Formula; Symmetry; System; Functional; Remark; Result; measured
C₁₆Cl₈N₂; P1̄; -; r²SCAN+D3(BJ); -; volume per atom 16 Å3/atom; -
Au₃FeF₇; Cmmm; -; PET-OMat-S (machine-learned potential); doubtful: it relaxed to a cell whose proportions differ from the given one's by over 8%; "G_VRH 6.91 GPa; aggregate Young's modulus Y (VRH) 18.03 GPa; polycrystalline Poisson's ratio ν (Hill average) 0.305; longitudinal sound velocity vl (polycrystalline) 1.983 km/s; shear sound speed (polycrystalline) 1.051 km/s; Debye temperature ΘD from the average sound velocity 131.5 K"; -
Ga2AlAs3; I-4m2; +2.4% biaxial strain in the (001) plane, other dimensions held; GFN1-xTB (tight binding); -; wavenumber of the lowest-lying optical phonon at the Brillouin zone centre (negative if imaginary) 62.58 1/cm; -
BaAg2PbSSe3; Cm; -; DFT (r2SCAN); -; "crystallographic density Dx 6.222 g/cm^3; average distance from each atom to its closest neighbor 2.695 angstrom; lattice constant a 8.385 angstrom; length of lattice vector b 10.27 angstrom; c-axis length 6.472 angstrom; β angle of the conventional unit cell 127.4 deg"; -
C₂Cl₄N₃P; Cmcm; ε_biax = +1.5% in the (010) plane, all other strains zero; HSE06+D3; -; "calculated minimum direct energy gap 4.995 eV; E_strain 0.111 meV/atom; average in-plane normal stress (+ tensile, − compressive) 0.214 GPa"; -
PdV₅; C2/m; (001)-plane biaxial strain: -2.25%; WC; -; calculated energy gap 0.0 eV; -
AlCa₂O₄; I4/mmm; -; DFT (r2SCAN); -; calculated energy gap 0.0 eV; -
Zn₂KCsP₂; P3̄m1; -; DFT (r2SCAN); -; "directionally averaged hole effective mass (harmonic mean) 0.224 m_e; G_VRH 28.69 GPa; aggregate Young's modulus Y (VRH) 69.66 GPa; elastic constant C11 113.9 GPa; elastic constant C12 30.17 GPa"; -
AlRuCrHf; F4̄3m; (111)-plane biaxial strain: +0.8%; DFT (PBEsol); -; volume per atom 15 Å3/atom; -
Ba2BiTaO6; C2/m; -; hybrid DFT (HSE06); doubtful; directionally averaged hole effective mass (harmonic mean) 0.394 m_e; -
Al₅Pt₃; C2/m; -; PET-OMat-S (machine-learned potential); without LO-TO splitting; highest-frequency Γ mode without LO–TO splitting 377 1/cm; -
In₄AgPt₂; R3̄m; -; DFT (PBEsol); without LO-TO splitting; highest-frequency Γ mode without LO–TO splitting 173 1/cm; -
Ta11Cr; Cmmm; +1.6% biaxial strain in the (100) plane, other dimensions held; DFT (PBEsol); -; "DOS near EF (about ±0.4 eV) 1.285 states/eV per atom; E_strain 12.27 meV/atom; average in-plane normal stress (+ tensile, − compressive) 7.033 GPa"; -
Al₃Co₆MoHf₂; P4/mmm; -; MACE-MPA-0 (machine-learned potential); doubtful: it relaxed to a cell whose proportions differ from the given one's by over 8%; E_f -0.4 eV atom⁻¹; -
MnRhP; P-62m; -; DFT (r2SCAN); -; "lattice constant a 6.224 angstrom; c-axis length 3.582 angstrom; crystallographic density Dx 7.825 g/cm^3; average distance from each atom to its closest neighbor 2.389 angstrom"; a = 6.223, c = 3.585 Å (X-ray diffraction)
IrFeV₄Ta₂; Pm; -; DFT (r2SCAN); -; DOS near EF (about ±0.2 eV) 0.629 states/eV per atom; -
WC; P6₃/mmc; at the lattice parameters of WN; DFT-LDA; -; DOS near EF (about ±0.2 eV) 0.283 states/eV per atom; -
Al₂PAs; P4/mmm; -; GFN1-xTB (tight binding); -; "G_VRH 37.53 GPa; aggregate Young's modulus Y (VRH) 98.73 GPa; elastic constant C11 135.6 GPa; elastic constant C12 83.85 GPa; elastic constant C13 43.23 GPa; elastic constant C33 190.8 GPa"; -
C₆H₆INO; P2₁; pressure: 0.5 GPa; r²SCAN+D3(BJ); doubtful; conduction-band effective mass 4.47 m_e; -
Al₃In₅P₄Sb₄; R3m; -; DFT-LDA; -; volume per atom 27 Å3/atom; -
Tl₄Rh₆NbTi; Cmmm; -; DFT (r2SCAN); -; E_f -0.2 eV atom⁻¹; -
Ni5ZnAl2; Cmmm; -; DFT (r2SCAN); -; DOS near EF (about ±0.2 eV) 0.295 states/eV per atom; -
Ta2WVS8; Imm2; at 1 GPa; TM; -; DOS near EF (about ±0.4 eV) 0.539 states/eV per atom; -
NbCoBa₂O₆; Fm3̄m; -; DFT (r2SCAN); -; E_f -2.7 eV atom⁻¹; -